formula & space group & case & method & theoretical Eg (direct) [eV] & expt. \\
\hline
ordered Cd0.75Hg0.25Te(010) surface & Cm & d_slab = 11.5 Å & LDA & 1.302 & Cd0.75Hg0.25Te (alloy, F-43m): optical gap = 1.15 eV (film, electrodeposited as x = 0.72, annealed at 300 C with Hg loss, optical absorption) \\
hexagonal La2O2S(10-11) surface & - & d_slab = 9.3 Å & r²SCAN & 3.401 & - \\
HfSn3S4Se4 & Pm & - & GGA-PBE & 0.704 & - \\
MgZnO2 & R3m & (11-20) surface, 9.8 Å film & PBE+D3 & 1.943 & MgZnO2 (alloy, P63mc): band gap = 4.5 eV (film) \\
B4 MgO & - & - & HSE & 5.095 & MgO (Fm-3m): band gap = 7.8 eV (direct) \\
zinc-blende AlN & - & - & HSE06@PBE & 5.746 & AlN (F-43m): smallest direct gap = 5.93 eV (film, spectroscopic ellipsometry) \\
BaHCl & P4/nmm & (100) surface, 4.4 Å film & GGA-PBE & 4.052 & - \\
zinc-blende MgTe(110) surface & - & d_slab = 4.6 Å & HSE06@PBE & 3.627 & bulk MgTe (zincblende, F-43m): band gap = 3.4 eV (direct, low temperature) \\